According to GGA-PBE, B2 Fe1 Ni1 (I4̄m2, tetragonal) has an electronic density of states near the Fermi level (within about 0.2 eV) of 0.595 states/eV per atom, a spin polarisation of the electronic states near the Fermi level of -36.63 % and a maximum local spin moment of 1.155 μ_B.

According to GGA-PBEsol, hexagonal-diamond Ge (P6₃/mmc, hexagonal) (remark: doubtful: the k-mesh, or the interpolation on it, may be too coarse; without LO-TO splitting) has a highest-frequency Γ mode without LO–TO splitting of 293 cm^-1. Experiment gives it a highest zone-centre phonon of 299 cm⁻¹ (4-layer polytype, powder, Raman).

According to GGA-PBEsol, zinc-blende InP (F-43m) has a cell volume per atom of 25.4 Å³ per atom. Experimentally, InP (F-43m) has a volume of 25.03 Å³/atom (diffraction).

According to LDA, ordered TiSe₀.₅S₀.₅ (Pmm2, orthorhombic) (ε_biax = +1.2% in the (010) plane) (remark: doubtful) has an electronic density of states near the Fermi level (within about 0.2 eV) of 0.202 states/eV per atom.

At the GGA-PBE level, ordered Sn₀.₅Ge₀.₅ (P6₃mc, hexagonal) (remark: without LO-TO splitting) shows a highest-frequency Γ mode without LO–TO splitting of 225 cm^-1.

At the r²SCAN level, Al3 In1 N6 Sc2 (Cm, monoclinic) (ε_biax = -1.5% in the (001) plane) shows a lattice constant a of 9.954 Å, a lattice parameter b of 3.001 Å, a lattice parameter c of 8.897 Å, a volumetric mass density of 5.107 g/cc, an average distance from each atom to its closest neighbor of 2.057 Å and a shortest N nearest-neighbour distance of 2.003 Å.

According to GGA-PBE, rock-salt SrTe (under uniaxial strain of +2% in the [111] direction, other dimensions fixed) has a low-frequency dielectric constant of 12.3.

According to GGA-PBE, Ge2STe (Pm) (+0.8% biaxial strain in the (001) plane) has a lowest zone-center optical phonon frequency (negative if imaginary) of 56.10 cm^-1.

According to GGA-PBEsol, CsCl-type AlRu has an electronic density of states near the Fermi level (within about 0.2 eV) of 0.791 states/eV per atom and a mean carrier speed at the Fermi energy of 5.594 10⁵ m/s.

At the GGA-PBE level, Cr5B2Si (I4/mcm) shows a cell volume per atom of 10.1 Å³ per atom.

At the GGA-PBEsol level, As1 Lu2 O8 P1 (I4̄m2, tetragonal) (ε_biax = +1.6% in the (100) plane) shows a lattice parameter c of 6.151 Å, a volumetric mass density of 6.681 g/cc, an average distance from each atom to its closest neighbor of 1.730 Å, a shortest Lu nearest-neighbour distance of 2.172 Å, a distance from Lu to its farthest first-shell neighbor of 2.421 Å and a relative change in the (100) interplanar spacing of -0.819 %.

According to HSE06@PBE, ordered In₀.₅Ga₀.₅N (P3m1, trigonal) (ε_biax = -2.4% in the (0001) plane) has a calculated band gap of 1.19 eV. In the lab, In0.5Ga0.5N (alloy, wurtzite, P63mc) shows a band gap of 1.75 eV (film, 295 K, optical absorption).